First-principles data

Compound & Symmetry & Case & observed & Functional & Remark & Result \\
\hline
BaCdCr₄O₈ & Imm2 & - & - & PBE+U & - & net magnetic moment 0.86 μB/atom \\
PbHgSeTe & P3m1 & - & - & GGA-PBE & - & lowest optical phonon at the zone centre (negative if imaginary) 10.49 cm⁻¹ \\
wurtzite AlSb & P63mc & +1.5% biaxial strain in the (0001) plane & unstrained AlSb (F-43m): volume = 28.86 Å³/atom (diffraction) & PBE+D3(BJ) & - & volume 29.9 Å³/atom \\
In₂GaSb₃ & I-4m2 & - & - & GGA-PBEsol & doubtful & shear modulus (Hill average) 21.64 GPa; Young's modulus (Hill average) 56.00 GPa; elastic constant C11 75.58 GPa; elastic constant C12 25.12 GPa; elastic constant C13 34.80 GPa; elastic constant C33 66.68 GPa \\